DFT results

C11H20N2O3 (P1), at 2 GPa by r2SCAN+D3(BJ) -> unit-cell edge length a 5.659 angstrom, b 6.806 angstrom, c 7.295 angstrom, density 1.438 g cm⁻³, mean nearest-neighbour distance 1.125 angstrom, minimum distance from H to its nearest neighbors 1.063 angstrom [expt.: C11H20N2O3 (P1): a = 6.006, b = 6.878, c = 7.972 Å (single crystal, 298 K, single-crystal X-ray diffraction, on the paper's own axes)]
HfVSeTe3 (Pm) by rVV10 -> bulk modulus K 34 GPa
Cd2STe (R3m), R3m order with 50% unlike pairs by HSE06 -> ΔE relative to the R3m ordered structure (25% unlike pairs) 2.636 meV atom⁻¹
As5P, 2D slab by MACE-MPA-0 (machine-learned potential) (remark: without LO-TO splitting) -> highest phonon wavenumber at q = 0 (without LO–TO splitting) 292 cm-1
WGaCl6 (tungsten gallium chloride) (F-43m) by r2SCAN+SOC -> formation energy per atom -0.94 eV atom⁻¹
Zn2Ge2Sb3P (C2) by HSE06 -> calculated direct band gap 0.808 eV
Fe5CoSi2 (P-4m2) by r2SCAN (remark: doubtful) -> cell volume per atom 11.0 A^3/atom
VGaS2 (vanadium gallium sulfide) (R-3m) by r2SCAN -> density 4.283 g cm⁻³, mean nearest-neighbour distance 2.420 angstrom, unit-cell edge length a 3.163 angstrom, c 24.80 angstrom, mean bond length between the S site and its 4 nearest neighbours 2.420 angstrom
C2H6Br5SeTa (Cmc21), at 4 GPa by HSE06+D3(BJ) -> cell volume per atom 16.0 A^3/atom
FeC6Ge2N6 (P-3), on the lattice of FeC6Sn2N6 by optB88-vdW -> calculated band-gap energy 3.69 eV
WTeO6 (P-3) by SCAN -> threshold energy for strong absorption (10 per micrometer) 2.872 eV, optical reflectivity at a wavelength of 589 nm 21.74 %, refractive index n (λ = 589 nm) 2.747, Im(ñ) at 589 nm 0.002, refractive index n (λ = 193 nm) 1.254, Im(ñ) at 193 nm 0.941
GeSb4STe6 (P-3m1) by vdW-DF3-opt1 (remark: doubtful: the gap is so narrow that the bands may be crossed or inverted) -> calculated band-gap energy 0.10 eV
BiTaS4 (bismuth tantalum sulfide) (P2/m) by HSE06+D3(BJ) (remark: without LO-TO splitting) -> highest phonon wavenumber at q = 0 (without LO–TO splitting) 366 cm-1
C5FeO5 (C2/c), at 3 GPa by LDA (remark: doubtful) -> directional harmonic mean hole mass ⟨1/m_h*⟩⁻¹ 5.388 m_0
Ge7Si2C3 (P3m1) by PBEsol -> cell volume per atom 16.4 A^3/atom
CSi7 (P-4m2) by r2SCAN -> density of states within about 0.2 eV of the Fermi energy 0.023 states/eV per atom